Calculated properties

perovskite cadmium metastannate
functional: r2SCAN
volume: 12.2 Å³ per atom

orthorhombic Ag2CdZrSSe3 (Amm2)
functional: MACE-MPA-0 (machine-learned potential)
volume: 28.9 Å³ per atom

rock-salt gallium monoarsenide
functional: PBEsol
volume: 18.7 Å³ per atom
observed: GaAs (F-43m): volume = 22.59 Å³/atom (diffraction)

monoclinic WMoSSe3 (P2_1/m)
functional: vdW-DF2
volume: 23.0 Å³ per atom

orthorhombic Y3TaO7 (Cmcm)
functional: r2SCAN
volume: 13.2 Å³ per atom
observed: Y3TaO7 (C2221): volume = 13.17 Å³/atom (diffraction)

rhombohedral COS (carbonyl sulphide) (R3m)
functional: r2SCAN+rVV10
volume: 19.8 Å³ per atom

orthorhombic MoP2 (molybdenum diphosphide) (Cmc2_1)
functional: HSE06
volume: 14.4 Å³ per atom

Fe8Co4GaGe3 (P-43m)
functional: r2SCAN
volume: 11.6 Å³ per atom